Crystal, Symmetry, System, Method, Remark, Computed energy band gap [eV], experiment
3R-Se₂Ta, -, at a pressure of 6 GPa, HISS, -, 0.00, "Se2Ta (R3m) at ambient pressure: band gap = 0 eV (a metal, no gap)"
AlGaIn₅P₇, R3m, -1.2% equibiaxial strain in (0001), HSE06, -, 1.55, -
AlRh₄Sc₂Zn, R-3m, fixed Sc₂Rh₄ZnSn cell, HSE06, -, 0.00, -
AuBrCuI, P3m1, -, WC, doubtful: the gap is so narrow that the bands may be crossed or inverted, 0.08, -
Al₄AsSb₃, Amm2, -, HSE06, -, 1.14, -
Ge₄SiSn₇, P3m1, -, MS2, -, 0.00, -
Rb2Li2ZrSe4, C222, on the lattice of Rb2Li2ZrTe4, HSE06, -, 3.29, -
Se₇Sn₅, P-3m1, -, r2SCAN, -, 0.00, -
sudburyite (PdSb), P6₃/mmc, -, PBEsol, -, 0.00, "band gap = 0 eV (B8_1, a metal, no gap)"
Ga2SiO, I-42d, -, LDA, -, 0.00, -
CdBH5, C2/c, -0.5% biaxial strain in the (001) plane, GLLB-SC, -, 3.94, -
WGe2, Pnma, -, PBEsol, -, 0.00, -
C₆H₄BrNO₃, P2₁/c, at a pressure of 1 GPa, rVV10, -, 1.33, -
BeCd2SSe2, Cm, -, DD-RSH-CAM, -, 2.73, -
Ir₂NbRu, P4/mmm, -, HSE06, -, 0.00, -
Cl₅Cs₂Ni, P4/mmm, -, HISS, -, 2.20, -
Ag₂Se₃Ti, Cmc2₁, -, HSE06, -, 0.93, -
W3GaC2, P63/mmc, -0.8% biaxial strain in the (0001) plane, HSE06, -, 0.00, -
Zr2PtNiSi4, Pm, -, LDA, -, 0.00, -
CdLa₂O₄, Cmce, -, HSE06, -, 3.27, -
AlAs₃Ga₃Sb, P3m1, -, HSE06, -, 0.31, -
orthorhombic BaSi₂, Pnma, +1.2% equibiaxial strain in (100), HSE06, -, 1.35, unstrained BaSi2 (Pnma): band gap = 1.24 eV (diffuse reflectance)
Sn5SiGe6, P3m1, "-3% biaxial strain in the (0001) plane, other dimensions held", HSE06, -, 0.00, -
Cl₆LiNaPb₂, R3, -, HSE06, -, 4.80, -